In the lab, TiNi (P21/m) shows a volume of 13.73 Å³/atom (diffraction). With r2SCAN, we obtain for B33 TiNi (space group Cmcm) a volume of 13.5 Å³/atom.
Calculations on Be₂GeTi (space group I4/mmm, tetragonal) with r2SCAN yield a volume of 12.2 Å³/atom.
Calculations on GdPtAl3 (space group I4mm) with r2SCAN yield a volume of 19.2 Å³/atom.
With r2SCAN+U, we obtain for CoF₉K₂Ni₂ (space group Cmmm, orthorhombic) a volume of 13.2 Å³/atom.
Calculations on H₆O₁₂ScU₃ (space group R-3, rhombohedral) with r2SCAN+U yield a volume of 12.1 Å³/atom.
With PBE, we obtain for NdO₆SrTi₂ (space group Pmn2₁, orthorhombic) a volume of 12.2 Å³/atom.
With r2SCAN+rVV10, we obtain for InSnTe (space group P-3m1, trigonal) a volume of 35.9 Å³/atom.
Calculations on BaI₃Rb (space group R-3, rhombohedral) with r2SCAN+rVV10 yield a volume of 53.6 Å³/atom.
With HSE06, we obtain for Cd₂I₂S₂Se (space group Amm2, orthorhombic) a volume of 37.2 Å³/atom.
Calculations on FeNaSe₂ (space group Pna2₁, orthorhombic) with r2SCAN yield a volume of 26.4 Å³/atom.
With r2SCAN+U, we obtain for GdLiO₆Ti₂ (space group Pmn2₁, orthorhombic) a volume of 11.0 Å³/atom.
With r2SCAN, we obtain for La₂LiO₆Ta (space group R-3, rhombohedral) a volume of 12.7 Å³/atom.
With r2SCAN, we obtain for Cl₅ScSr (space group C2/c, monoclinic) a volume of 30.0 Å³/atom.
Calculations on NiMnF4 (space group Cmmm) with r2SCAN+U yield a volume of 12.1 Å³/atom.
With r2SCAN+rVV10, we obtain for RbV2As2 (space group I4/mmm) a volume of 23.4 Å³/atom.
Calculations on C₃CsN₃Se₃ (space group C2/c, monoclinic) with r2SCAN+rVV10 yield a volume of 22.6 Å³/atom.